First-principles data

Formula, Space group, Case, Theory, Remark, Result, lab value
Ni3C, No. 167, (0001)-plane biaxial strain: -1.2%, MACE-MPA-0 (machine-learned potential), without LO-TO splitting, maximum zone-center phonon frequency (no LO-TO splitting) 622 1/cm, -
Ba3SrNb2O9, P-3m1, -, DFT (r2SCAN), -, average volume per atom 15.7 Å³/atom, Ba3SrNb2O9 (P63/mmc): volume 16.33 Å³/atom (diffraction)
HfCu4Al, No. 216, -, MACE-MPA-0 (machine-learned potential), -, lowest zone-center optical phonon frequency (negative if imaginary) 73.45 1/cm, -
IrN2, No. 14, "[100] axis strained by +1.5%, remaining dimensions unchanged", DFT (r2SCAN), -, calculated minimum direct band gap 1.081 eV, -
PdNi, Pm-3m, -, DFT (r2SCAN), -, theoretical density 10.60 g/cc; mean NN distance 2.562 Å; unit-cell parameter a 2.958 Å; average nearest-neighbor distance at the 8-coordinate Pd site 2.562 Å, -
Sr2IrNi, No. 160, -, PBEsol+SOC, -, average DOS within approximately ±0.2 eV of the Fermi level 1.155 states/eV per atom, -
Ti3MoCuNi, No. 139, "+2% (110) biaxial strain, out-of-plane dimension fixed", DFT-PBEsol, -, lowest zone-center optical phonon frequency (negative if imaginary) -41.54 1/cm, -
TiCuGe, No. 189, -, PET-MAD-S 1.6 (machine-learned potential), -, lowest zone-center optical phonon frequency (negative if imaginary) 107.3 1/cm, -
PbGe3O8, No. 65, in the unit cell of SnGe3O8, DFT (LDA), -, calculated energy gap 1.03 eV, -
SrLiIn4Pd2, No. 71, -, hybrid DFT (HSE06), -, lowest zone-center optical phonon frequency (negative if imaginary) 70.87 1/cm, -
Na2SrPbCl6, No. 146, -, PET-OMat-S (machine-learned potential), -, average volume per atom 29.7 Å³/atom, -
Ca2Rh3Ni, No. 166, "ε_[1-100] = -2%, uniaxial", r2SCAN+rVV10, -, average volume per atom 16.6 Å³/atom, -
Si4C3Ge, No. 121, at 7.5 GPa, PET-OMAD-S (machine-learned potential), -, average volume per atom 12.0 Å³/atom, -
ScMo5, No. 12, (001)-plane biaxial strain: -1.5%, SevenNet-0 (machine-learned potential), -, lowest zone-center optical phonon frequency (negative if imaginary) 68.08 1/cm, -
Ta2W2O11, R-3m, -, DD-r2SCANH, -, calculated minimum direct band gap 5.399 eV, -
CuBiOTe, No. 129, -, hybrid DFT (HSE06), -, calculated energy gap 0.53 eV, band gap 0.4 eV (optical measurement)